Computed values

AgPd7Ge2 (I4/mmm) by r²SCAN → mean Bader effective charge QB of Pd -0.18 e, mean Bader effective charge QB of Ag 0.14 e, mean Bader effective charge QB of Ge 0.56 e
Y8SiBi5 (I-4) by r2SCAN+rVV10 → Y 4d orbital occupancy per atom 2.1, centroid of the occupied Y 4d PDOS (EF = 0) -2.30 eV, Si 3p orbital occupancy per atom 3.2, centroid of the occupied Si 3p PDOS (EF = 0) -2.25 eV, Bi 6s orbital occupancy per atom 1.6, centroid of the occupied Bi 6s PDOS (EF = 0) -11.47 eV
Co2MnIn (P4/mmm) by r²SCAN → resistivity × MFP, worst axis 71.7 ×10⁻¹⁶ Ω m²
EuSiN2 (I-42d) by r²SCAN → basal-plane hole effective mass 16 m₀, hole effective mass along the c axis 16 m₀
MgTeO4 (P21/c) by r²SCAN → elastic constant C44 147 GPa, elastic constant C55 99.9 GPa, elastic constant C66 126 GPa, elastic constant C15 30.0 GPa, elastic constant C25 -28.3 GPa, elastic constant C35 5.9 GPa
FeNiCs2S4 (Fddd) by r2SCAN+rVV10 → electron effective mass for density of states calculations 5.8 m₀, effective density of states in the conduction band at 300 K 3.5e+20 cm⁻³, E(next same-spin CB) − E(lowest CB) 0.10 eV, hole effective mass 1.1 m₀, hole DOS effective mass 5.6 m₀, Nv at 300 K 3.3e+20 cm⁻³
InPd4Sb3 (Imm2) by r²SCAN → volume 20.4 A^3/atom
LaPuO2I2 (P4mm) by r2SCAN+rVV10 → effective mass of conduction electrons within the a–b plane 8.8 m₀
SrSnSb (Cmcm) by r2SCAN+rVV10 → computed band gap in the presence of spin-orbit coupling 0.00 eV
ZnSr2SbAs (Cmc21) by r2SCAN+rVV10 shifted to the HSE06 gap → computed optical absorption onset relative to Eg 1.13 eV, direct absorption edge (α = 10 μm⁻¹) 2.15 eV, coefficient of direct absorption for 589 nm light 9.4 per μm, limiting efficiency of a 0.5-micrometre-thick solar cell based on the direct absorption spectrum 7.5 %
V2RuIr5 (Pbam) by r²SCAN → real part of the dielectric function at 633 nm 0.51, absorptive part ε2 of the complex permittivity for 633 nm light 43
BaRh4Ge6 (I-42m) by r²SCAN → Ge 4p orbital occupancy per atom 2.6, centroid of the occupied Ge 4p PDOS (EF = 0) -3.43 eV
Ga2RuCa (Cmcm) by r²SCAN → nearest-neighbour Ru–Ga distance 2.53 angstrom, nearest-neighbour Ca–Ru distance 2.98 angstrom
SiH2Br2 (Fdd2) by r2SCAN+rVV10 → nearest-neighbour Si–H distance 1.47 angstrom, nearest-neighbour Si–Br distance 2.22 angstrom
Hg2Zn2O2(SO4)2·H2O (Pbcm) by r²SCAN → electron effective mass for density of states calculations 0.53 m₀, effective density of states in the conduction band at 300 K 9.7e+18 cm⁻³, gap to the next-higher conduction band 0.28 eV, hole effective mass 6.6 m₀, hole DOS effective mass 7.5 m₀, Nv at 300 K 5.2e+20 cm⁻³
Zn2IrMn (I4/mmm) by r²SCAN → mean atoms-in-molecules (AIM) basin volume for Mn 10.9 Å³, mean atoms-in-molecules (AIM) basin volume for Ir 20.5 Å³, mean atoms-in-molecules (AIM) basin volume for Zn 11.9 Å³
Zn4Pd3Mg2 (C2/m) by r²SCAN → real part of the dielectric function at 633 nm -10, absorptive part ε2 of the complex permittivity for 633 nm light 12
Mg (R-3m) by r²SCAN → volume 22.6 A^3/atom [lab value: Mg (P63/mmc): volume 23.79 Å³/atom (diffraction)]
C12H10Br2N2Zn (P-1) by r2SCAN+rVV10 → elastic constant C44 4.2 GPa, elastic constant C55 7.7 GPa, elastic constant C66 7.8 GPa, elastic constant C14 -0.9 GPa, elastic constant C15 -2.0 GPa, elastic constant C16 -0.9 GPa
Y3RuAl3Ge2 (P-62m) by r²SCAN → K0 97 GPa
Nb2Ti4Hf (R-3m) by r²SCAN → K0 115 GPa
RbSn2VF8 (P-1) by r2SCAN+U+rVV10 shifted to the HSE06 gap → refractive index at 589 nm for light polarized at 55° to a 1.66, real part of the refractive index at 589 nm with the electric field 28° off the b axis 1.69, refractive index n for 589 nm light polarised at 34° to the c axis 1.73
GaAuAg14 (Amm2) by r²SCAN → N_4d(EF) of Ag in states/(eV·Ag atom) 0.038, N_5d(EF) of Au in states/(eV·Au atom) 0.068, N_4s(EF) of Ga in states/(eV·Ga atom) 0.090, N_4p(EF) of Ga in states/(eV·Ga atom) 0.51
Al2Ni9Co (P-1) by r²SCAN → volume 10.9 A^3/atom
Pd9LaCa2 (R-3m) by r²SCAN → computed E_gap 0.00 eV
YPb2TlBr8 (P2/m) by r2SCAN shifted to the HSE06 gap + SOC → direct absorption edge (α = 1 μm⁻¹) 3.20 eV, computed optical absorption onset relative to Eg 0.37 eV, direct absorption edge (α = 10 μm⁻¹) 3.67 eV, coefficient of direct absorption for 589 nm light 0.00 per μm, limiting efficiency of a 0.5-micrometre-thick solar cell based on the direct absorption spectrum 2.5 %
Hf3GeCN (P-3m1) by r²SCAN → interband contribution to ε2 at 0.5 eV 61, interband contribution to ε2 at 0.75 eV 52, interband contribution to ε2 at 1 eV 40, interband contribution to ε2 at 1.25 eV 34, interband contribution to ε2 at 1.5 eV 31, interband contribution to ε2 at 2 eV 21
SrCa2Ag3 (P4/mmm) by r²SCAN → density of states at the Fermi level 0.78 per eV per atom
VAlY3S7 (P63) by r²SCAN → dE_g/dP -1.0 meV/GPa, computed band-gap deformation potential dE_g/d ln V 0.07 eV, computed aV (lowest direct gap) 0.21 eV, log-log slope of magnetic moment versus volume 0.20, bulk modulus of elasticity 65.5 GPa
In4Se (I4/m) by HSE06 → computed E_gap 0.00 eV
CoHf4Ge (I422) by r²SCAN → zz component of the Hf electric-field-gradient tensor in its principal axis system 13.6 ×10²¹ V/m², Hf quadrupolar asymmetry parameter ηQ 0.15, Hf quadrupolar coupling constant CQ (absolute value) 1105 MHz, maximum hafnium nuclear quadrupole resonance (NQR) frequency 236 MHz, zz component of the Co electric-field-gradient tensor in its principal axis system -0.14 ×10²¹ V/m², Co quadrupolar asymmetry parameter ηQ 0.02
HfNiP (Pnma) by r²SCAN → mean Bader effective charge QB of Hf 1.59 e, mean Bader effective charge QB of Ni -0.25 e, mean Bader effective charge QB of P -1.34 e